DFT results

Measurements on unstrained Co3O4 (spinel, Fd-3m) find a density of 6.11 g/cm³ (X-ray density). With DFT (PBE), we obtain for Co3O4 (Fd-3m) (-0.75% uniaxial strain along [001]) (remark: doubtful) a density of 6.175 g/cm³, a mean distance to the nearest neighbour of 1.891 Å, a shortest distance from Co to its first shell of neighbours of 1.876 Å, a longest distance from Co to its first shell of neighbours of 1.933 Å and a mean transverse strain of 0.328 %.
Experimentally, Ca3P2O8 (R-3m) has a density of 3.462 g/cm³ (γ (tuite structure), synthetic, directly measured density) and a = 5.249, c = 18.674 Å (diffraction). Calculations on Ca3P2O8 (R-3m) with DFT (PBEsol) yield a density of 3.502 g/cm³, a mean distance to the nearest neighbour of 1.717 Å, a lattice constant a of 5.236 Å, a lattice constant c of 18.58 Å and a mean distance from the Ca site to its first shell of neighbours of 2.537 Å.